Calculations on Ti₆Ga₂Se (space group Fm3̄m) with HSE06 yield a polycrystalline longitudinal sound velocity of 5.876 km s⁻¹, an isotropic aggregate V_S of 3.087 km s⁻¹ and an elastic-constant Debye temperature T_D of 395.2 K.
Calculations on Ti3MnPt12 (space group Im-3m) with MACE-MPA-0 (machine-learned potential) yield a polycrystalline longitudinal sound velocity of 4.733 km s⁻¹, an isotropic aggregate V_S of 2.481 km s⁻¹ and an elastic-constant Debye temperature T_D of 332.6 K.
Calculations on Si₃Sb₄ (space group P4̄3m) with PET-OMat-S (machine-learned potential) yield a polycrystalline longitudinal sound velocity of 3.987 km s⁻¹, an isotropic aggregate V_S of 2.243 km s⁻¹ and an elastic-constant Debye temperature T_D of 242.8 K.
With MACE-MPA-0 (machine-learned potential), we obtain for Hf4Se (space group Pm-3m) a polycrystalline longitudinal sound velocity of 3.964 km s⁻¹, an isotropic aggregate V_S of 1.897 km s⁻¹ and an elastic-constant Debye temperature T_D of 221.9 K.
Calculations on RuNi₃ (space group Pm3̄m) (keeping the RuPd₃ lattice) with PET-OMat-S (machine-learned potential) yield a polycrystalline longitudinal sound velocity of 3.438 km s⁻¹, an isotropic aggregate V_S of 2.103 km s⁻¹ and an elastic-constant Debye temperature T_D of 281.1 K.
With MACE-MPA-0 (machine-learned potential), we obtain for rock salt GaTe a polycrystalline longitudinal sound velocity of 3.556 km s⁻¹, an isotropic aggregate V_S of 1.908 km s⁻¹ and an elastic-constant Debye temperature T_D of 214.2 K. When GaTe (monoclinic, C2/m) is measured, the Debye temperature is 158 K.
Calculations on Al₄PAs₃ (space group Amm2) with WC yield a polycrystalline longitudinal sound velocity of 6.213 km s⁻¹, an isotropic aggregate V_S of 3.476 km s⁻¹ and an elastic-constant Debye temperature T_D of 409.3 K.
Calculations on SnFe3 (space group Pm-3m) with SevenNet-0 (machine-learned potential) yield a polycrystalline longitudinal sound velocity of 5.266 km s⁻¹, an isotropic aggregate V_S of 2.687 km s⁻¹ and an elastic-constant Debye temperature T_D of 373.1 K.
With HSE06, we obtain for IrMn (space group P4/mmm) a polycrystalline longitudinal sound velocity of 4.528 km s⁻¹, an isotropic aggregate V_S of 2.431 km s⁻¹ and an elastic-constant Debye temperature T_D of 331.7 K.
Calculations on VRu7 (space group Fm-3m) with r²SCAN yield a polycrystalline longitudinal sound velocity of 6.837 km s⁻¹, an isotropic aggregate V_S of 3.830 km s⁻¹ and an elastic-constant Debye temperature T_D of 532.9 K.
Calculations on Mg₂Ta₂O₇ (space group Fd3̄m) with MACE-MPA-0 (machine-learned potential) yield a polycrystalline longitudinal sound velocity of 6.708 km s⁻¹, an isotropic aggregate V_S of 3.962 km s⁻¹ and an elastic-constant Debye temperature T_D of 563.4 K.
With PBEsol, we obtain for InGaB₂N₄ (space group P3m1) a polycrystalline longitudinal sound velocity of 7.265 km s⁻¹, an isotropic aggregate V_S of 3.421 km s⁻¹ and an elastic-constant Debye temperature T_D of 543.1 K.
Calculations on rock salt NaCl with SevenNet-0 (machine-learned potential) yield a polycrystalline longitudinal sound velocity of 4.570 km s⁻¹, an isotropic aggregate V_S of 2.563 km s⁻¹ and an elastic-constant Debye temperature T_D of 298.6 K. When it is measured, the longitudinal speed of sound is 4.56 km/s (Voigt-Reuss-Hill average of measured elastic constants), the transverse speed of sound is 2.62 km/s (isotropic average) and the Debye temperature is 280 K (calorimetric, fit at T near theta/2).
Calculations on CdPtSn (space group F4̄3m) (keeping the MgPtSn lattice) with MACE-MPA-0 (machine-learned potential) yield a polycrystalline longitudinal sound velocity of 3.440 km s⁻¹, an isotropic aggregate V_S of 1.358 km s⁻¹ and an elastic-constant Debye temperature T_D of 164.9 K.
Calculations on Zr₃TaC₄ (space group Pm3̄m) with PET-MAD-S 1.6 (machine-learned potential) yield a polycrystalline longitudinal sound velocity of 7.170 km s⁻¹, an isotropic aggregate V_S of 4.345 km s⁻¹ and an elastic-constant Debye temperature T_D of 615.4 K.
With PET-OMat-S (machine-learned potential), we obtain for CsVCl₆ (space group F4̄3m) a polycrystalline longitudinal sound velocity of 1.663 km s⁻¹, an isotropic aggregate V_S of 0.746 km s⁻¹ and an elastic-constant Debye temperature T_D of 76.00 K.